Simulation summary

Ca$_{3}$Ga$_{2}$O$_{6}$ (I4/mmm, no. 139), N$_\text{O}$ (2-fold site), x_N = 8.33%
functional: B3LYP
remark: doubtful: the cell isn't fully relaxed
calculated maximum gap around the Fermi energy: 1.693 eV
calculated E$_{LUMO}$ − E$_{HOMO}$: 1.693 eV
net spin magnetic moment per cell: 1 μ_B
largest on-site spin moment: 0.649 μ_B

ordered Mg$_{0.25}$Hg$_{0.5}$Zn$_{0.25}$Te (R3m, no. 160), (11$\bar{2}$0) slab, d$_{slab}$ = 11.3 Å
functional: r²SCAN
electron affinity (EA): 4.1 eV

Co4Pd3Pt (Cm)
functional: r²SCAN
near-Fermi-level density of states (DOS, window half-width ≈ 0.4 eV): 0.818 states/eV per atom
degree of spin polarisation around E$_{F}$: -71.13 %
largest on-site spin moment: 2.135 μ_B

BaCaZnAs2 (Cmc21)
functional: r²SCAN
remark: doubtful: it includes the strain energy of another functional's geometry
ΔH$_{f}$: -1.2 eV per atom

CoCu$_{2}$Ni (P3m1, no. 156), Pd$_\text{Co}$, x_Pd = 25%
functional: LDA
near-Fermi-level density of states (DOS, window half-width ≈ 0.4 eV): 0.902 states/eV per atom
degree of spin polarisation around E$_{F}$: -51.92 %
net spin magnetic moment per cell: 6.601 μ_B
largest on-site spin moment: 1.512 μ_B

CaCu$_{2}$O$_{3}$ (Pmmn, no. 59), Bi$_\text{Cu}$, 1-in-16 replacement
functional: LDA
near-Fermi-level density of states (DOS, window half-width ≈ 0.4 eV): 0.304 states/eV per atom

As$_{2}$CoO$_{6}$ (P$\bar{3}$1m, no. 162), (11$\bar{2}$0) slab, d$_{slab}$ = 9.6 Å
functional: LDA+U
remark: not the ground state
net magnetic moment μ: 0.3 μ_B/atom

ZrPdSn (Pnma), (010) surface, 6.8 Å film
functional: HSE06
calculated bandgap energy: 0.0 eV

GePd$_{2}$ (P31m, no. 157)
functional: r²SCAN+SOC
near-Fermi-level density of states (DOS, window half-width ≈ 0.4 eV): 0.240 states/eV per atom

In2AlAs2Sb (I-4m2), (100) surface, 10.8 Å film
functional: HSE06
calculated bandgap energy: 1.1 eV

ZrAuAl2 (P4/mmm), neutral Au vacancy, 32-atom cell, from the pure elements
functional: PET-OMAD-S (machine-learned potential)
defect formation enthalpy ΔH$_{f}$: 2.2 eV

ScV2AlO6 (R3), neutral V vacancy (site 2 of 2), 40-atom cell, from the pure elements
functional: r²SCAN
remark: doubtful: the run may have ended in a false, metastable or unconverged electronic or spin state
defect formation enthalpy ΔH$_{f}$: 3.2 eV

ordered In$_{0.2}$Al$_{0.8}$As$_{0.2}$Sb$_{0.2}$P$_{0.6}$ (Cm, no. 8)
functional: r²SCAN
atomic volume: 24 Å3/atom

ordered Sr$_{0.25}$Ca$_{1.75}$NH (R3m, no. 160)
functional: PBEsol
bulk modulus: 57 GPa

AgCu$_{2}$ (C2/m, no. 12), neutral Cu$_\text{Ag}$ (12-fold site), periodic cell with 36 atoms
functional: PBEsol
remark: doubtful: it relaxed to a cell whose proportions differ from the given one's by over 8%
near-Fermi-level density of states (DOS, window half-width ≈ 0.4 eV): 0.303 states/eV per atom

In3Te2 (R-3m)
functional: HISS
near-Fermi-level density of states (DOS, window half-width ≈ 0.2 eV): 0.259 states/eV per atom

chalcopyrite zinc tin arsenide
functional: r²SCAN
ΔH$_{f}$: -0.3 eV per atom
observed: formation enthalpy -58.6 kJ/mol

ordered In$_{0.25}$Ga$_{0.75}$P$_{0.25}$As$_{0.75}$ (P3m1, no. 156), Se$_\text{P}$, 1-in-4 replacement
functional: PBEsol+D3
remark: doubtful: it includes the strain energy of another functional's geometry
substitution energy E$_{sub}$: 0.1 eV

rock-salt SrO (Fm-3m), V substituting for Sr, 1 in 16
functional: B1WC
remark: doubtful
calculated maximum gap around the Fermi energy: 2.278 eV
observed: undoped SrO (Fm-3m): band gap 5.7 eV

C$_{2}$GaMgV$_{4}$ (P$\bar{6}$m2, no. 187), (11$\bar{2}$0) slab, d$_{slab}$ = 4.4 Å
functional: HSE06
work function Φ: 3.8 eV

CdGe$_{2}$Na$_{6}$ (C2/m, no. 12)
functional: HSE06
near-Fermi-level density of states (DOS, window half-width ≈ 0.2 eV): 0.049 states/eV per atom

AsS$_{4}$Ti (P2/m, no. 10)
functional: r²SCAN+D3(BJ)
mean interlayer distance: 5.736 Å

BiHfZr (I4mm, no. 107), (110) slab, d$_{slab}$ = 7.9 Å
functional: r²SCAN+SOC
remark: doubtful: it includes the strain energy of another functional's geometry
surface energy σ: 1.2 J m-2

ordered Ba$_{0.5}$Sr$_{0.5}$RuO$_{3}$ (I$\bar{4}$2m, no. 121), Sb$_\text{Ru}$, 1-in-6 replacement
functional: PBEsol
near-Fermi-level density of states (DOS, window half-width ≈ 0.4 eV): 0.516 states/eV per atom
degree of spin polarisation around E$_{F}$: -10.37 %
net spin magnetic moment per cell: 6.355 μ_B
largest on-site spin moment: 0.941 μ_B